MACE-MPA-0 (machine-learned potential) predicts that CaGe<sub>2</sub>O<sub>5</sub> (#2) (remark: doubtful) has an average volume per atom of 11.9 Å³/atom. In the lab, it shows a volume of 11.35 Å³/atom (diffraction).
DFT (PBEsol) predicts that RbGeTe<sub>2</sub> (#140) has an average volume per atom of 32.9 Å³/atom.
DFT (PBEsol) gives Sr<sub>3</sub>BiO<sub>6</sub> (#148) (+1% uniaxial deformation along [0001]) an average volume per atom of 16.5 Å³/atom.
DFT (PBEsol) gives Ba<sub>2</sub>Pd<sub>6</sub>GaAs (#166) an average volume per atom of 21.3 Å³/atom.
r2SCAN meta-GGA predicts that In<sub>3</sub>BP<sub>4</sub> (#166) (under an applied pressure of 6 GPa) has an average volume per atom of 17.0 Å³/atom.
rigid-ion Morse (force field) predicts that TiGeO<sub>4</sub> (#119) has an average volume per atom of 10.8 Å³/atom.
PET-OMat-S (machine-learned potential) predicts that Cd<sub>2</sub>Hg<sub>3</sub>ZnTe<sub>6</sub> (#8) (under an applied pressure of 4 GPa) has an average volume per atom of 32.3 Å³/atom.
PET-OMat-S (machine-learned potential) gives FeNb<sub>2</sub>Ga<sub>2</sub> (#127) an average volume per atom of 15.8 Å³/atom.
SevenNet-l3i5 (machine-learned potential) gives Mn<sub>5</sub>Fe<sub>2</sub>Co<sub>3</sub> (#123) (under biaxial strain of +2% in the (100) plane) an average volume per atom of 10.5 Å³/atom.
r2SCAN meta-GGA gives Ba<sub>2</sub>LaNbO<sub>6</sub> (#225) an average volume per atom of 16.4 Å³/atom. When Ba2LaNbO6 (C2/m) is measured, the volume is 16.10 Å³/atom (diffraction).
HSE06 hybrid DFT gives Ru2FeNiAl4 (P4mm) an average volume per atom of 12.9 Å³/atom.
DFT (PBEsol) gives Hf4MnRh3 (P4/mmm) (+2.4% uniaxial strain along [110]) an average volume per atom of 16.5 Å³/atom.
r²SCAN+D3(BJ) predicts that BiNO<sub>2</sub>F<sub>6</sub> (#65) (remark: doubtful: two programs disagree under rev-vdW-DF2) has an average volume per atom of 13.6 Å³/atom.
DFT (PBEsol) gives HgMg<sub>6</sub>Te<sub>7</sub> (#119) an average volume per atom of 33.6 Å³/atom.
r²SCAN+D3(BJ) gives AsSe<sub>2</sub> (#12) an average volume per atom of 25.4 Å³/atom.
HSE06 hybrid DFT predicts that AgAlGeO<sub>4</sub> (#82) (I-4 ordering, 33% unlike pairs) has an average volume per atom of 14.5 Å³/atom.
TM predicts that AlB2-type WB2 (P6/mmm) has an average volume per atom of 8.7 Å³/atom. Experiment gives it a volume of 8.03 Å³/atom (diffraction).
Stillinger-Weber (force field) predicts that Hg3Zn3Se4Te2 (Cm) (+1.6% biaxial strain in the (100) plane) has an average volume per atom of 27.7 Å³/atom.
r2SCAN meta-GGA gives WRu<sub>6</sub>Si<sub>5</sub> (#65) an average volume per atom of 12.9 Å³/atom.
DFT (PBEsol) gives α-SrSi<sub>2</sub> an average volume per atom of 22.8 Å³/atom. Experiment gives it a volume of 23.26 Å³/atom (diffraction).
DFT (PBEsol) gives CaAgPb<sub>2</sub> (#129) an average volume per atom of 25.7 Å³/atom.
r2SCAN meta-GGA gives IrNiSi (#129) an average volume per atom of 12.3 Å³/atom.
HSE06 hybrid DFT gives Ta<sub>2</sub>Co<sub>2</sub>AlSb (#122) an average volume per atom of 16.1 Å³/atom.
HSE06 hybrid DFT gives Ga2S2Te (I41md) an average volume per atom of 26.2 Å³/atom.
DFT (PBEsol) predicts that Cs<sub>4</sub>ZnCdSb<sub>2</sub>H<sub>2</sub> (#6) (-1% uniaxial deformation along [001]) has an average volume per atom of 35.7 Å³/atom.
r2SCAN meta-GGA predicts that InAgSe2 (P-421m) has an average volume per atom of 23.8 Å³/atom. Experiment gives InAgSe2 (I-42d) a volume of 27.27 Å³/atom (diffraction).
PET-OMat-S (machine-learned potential) gives Ru<sub>5</sub>Al<sub>2</sub>In (#65) an average volume per atom of 14.7 Å³/atom.
PET-OMAD-S (machine-learned potential) gives SnPb<sub>4</sub>S<sub>2</sub>Te<sub>3</sub> (#107) (under biaxial strain of -1.6% in the (001) plane) an average volume per atom of 29.1 Å³/atom.
PET-OMAD-S (machine-learned potential) predicts that Al6MoO12 (R-3) has an average volume per atom of 9.1 Å³/atom.
DFT (PBEsol) predicts that Ba3CaO4 (Cmmm) has an average volume per atom of 18.9 Å³/atom.
rev-vdW-DF2 predicts that TaAlSi (#151) has an average volume per atom of 15.6 Å³/atom.
r2SCAN meta-GGA gives Lu<sub>3</sub>AlO<sub>6</sub> (#146) (under an applied pressure of 9 GPa) an average volume per atom of 11.5 Å³/atom.